First-principles data

Task: estimate the PET-MAD-S 1.6 (machine-learned potential) result for Ta3MoN2 (P3m1) (+1.5% biaxial strain in the (0001) plane).
Answer: V/N 13 Å^3/atom

Task: estimate the PBEsol+DMFT result for ThCr2Si2-type SmCo2P2 (-0.8% strain applied along the [001] axis) (remark: 4f levels left out).
Answer: computed band gap 0.0 eV

Task: estimate the LDA result for KSnAs (P63mc) (+2% biaxial strain in the (10-10) plane).
Answer: orientationally averaged effective hole mass (harmonic average) 0.284 mₑ, E(ε) − E(0) 4.364 meV atom⁻¹ and mean in-plane stress σ∥ (positive = tensile) 1.152 GPa

Q: What does DD-RSH-CAM give for SrHfPb2O6 (F-43m) (on the lattice of CaHfPb2O6)?
A: The computed band gap is 5.2 eV.

Task: estimate the DD-PBE0 result for CuCrO2 (P63/mmc) (spins up-down-up-down).
Answer: largest local spin magnetic moment μ_spin 2.859 Bohr magnetons
In the lab, CuCrO2 (R-3m) shows an ordered moment of 2.8 μB (single crystal, for Cr, 5 K, neutron diffraction).

Task: estimate the GGA-PBEsol result for BaCuTeF (#129) (remark: without LO-TO splitting).
Answer: maximum zone-center phonon frequency (no LO-TO splitting) 245 cm⁻¹

Q: What does HSE06 give for Sr2Au2Bi (Cmmm)?
A: The formation energy per atom is -0.8 eV atom⁻¹.

Task: estimate the HSE06 result for Sc3Sb2Te (#164).
Answer: computed band gap 0.0 eV